Simulation summary

We ran SevenNet-l3i5 (machine-learned potential) on NbNi3 (R-3m, No. 166) and found that its E_form is -0.26 eV atom⁻¹. Experimentally, NbNi3 (Pmmn) has a formation enthalpy of -127.2 kJ/mol (powder, calorimetry).
We ran BEEF-vdW on Mo2CrSi6 (C222, No. 21) and found that its E_form is -0.40 eV atom⁻¹.
We ran PBEsol on Co3Ga2SnGe (C2/c) (spins ferromagnetic) and found that its E_form is -0.19 eV atom⁻¹.
When TiNi3 (Pmmn, No. 59) is calculated with PBEsol, the E_form is -0.46 eV atom⁻¹. Experimentally, TiNi3 (P63/mmc) has a formation enthalpy of -0.35964 eV/atom (298 K).
We ran BEEF-vdW on Co7GeSi6 (P4/mmm, No. 123) (remark: doubtful: it includes the strain energy of another functional's geometry) and found that its E_form is -0.32 eV atom⁻¹.
When TiRh (Pmma, No. 51) is calculated with N12, the E_form is -0.71 eV atom⁻¹. As measured, TiRh (phase not stated) has a formation enthalpy of -143 kJ/mol, or -0.741 eV/atom (calorimetry at 1400 K, high-temperature mixing calorimetry).
When TaSn3S4Te4 (Pm, No. 6) is calculated with rev-vdW-DF2, the E_form is -0.31 eV atom⁻¹.
When Hg3Zn2S5 (R3m) is calculated with LDA (remark: doubtful: it includes the strain energy of another functional's geometry), the E_form is -0.52 eV atom⁻¹.
When TlKS (Pnma) is calculated with PET-OMat-S+D3(BJ) (machine-learned potential), the E_form is -0.82 eV atom⁻¹.
We ran PET-MAD-S 1.6 (machine-learned potential) on V3MoC4 (I4/mmm, No. 139) and found that its E_form is -0.41 eV atom⁻¹.
When CuSnZn2O4 (Pmm2) is calculated with WC (remark: doubtful: it includes the strain energy of another functional's geometry), the E_form is -1.03 eV atom⁻¹.
When Zr2AuAl3 (R-3m, No. 166) is calculated with vdW-DF-cx, the E_form is -0.63 eV atom⁻¹.
We ran r2SCAN+D3(BJ) on HfSn2S6 (C2/m, No. 12) and found that its E_form is -0.98 eV atom⁻¹.
We ran SCAN+rVV10 on Cr2Ru3Rh3Hg4 (Pmmm) (remark: doubtful: it includes the strain energy of another functional's geometry) and found that its E_form is 0.27 eV atom⁻¹.
When Zr3Pt4Sb4 (I-42m) is calculated with r2SCAN+D3(BJ), the E_form is -1.01 eV atom⁻¹.
When Pd4In3Sn2 (C2/m, No. 12) is calculated with PBEsol, the E_form is -0.41 eV atom⁻¹.
When BaNiPb2 (Cmcm) is calculated with SevenNet-l3i5 (machine-learned potential), the E_form is -0.31 eV atom⁻¹.
We ran PBEsol on Rb2ZnS2 (Ibam, No. 72) and found that its E_form is -1.08 eV atom⁻¹.
When Al3MoRu2 (P4/mmm) is calculated with SevenNet-0 (machine-learned potential), the E_form is -0.54 eV atom⁻¹.
When Pb5SSe4 (Immm, No. 71) is calculated with HSE06, the E_form is -0.60 eV atom⁻¹.
We ran r2SCAN on CuInTe2 (R3m, No. 160) and found that its E_form is -0.32 eV atom⁻¹. In the lab, CuInTe2 (I-42d) shows a formation enthalpy of -107.1 kJ/mol.
We ran r2SCAN+D3(BJ) on CaPbTeO6 (P312, No. 149) (remark: doubtful: it includes the strain energy of another functional's geometry) and found that its E_form is -1.73 eV atom⁻¹.
When Pb4SSe2Te (P4mm, No. 99) is calculated with PET-MAD-S 1.6 (machine-learned potential), the E_form is -0.62 eV atom⁻¹.
When Ti4Co3IrBi4 (P-43m, No. 215) is calculated with PBEsol, the E_form is -0.38 eV atom⁻¹.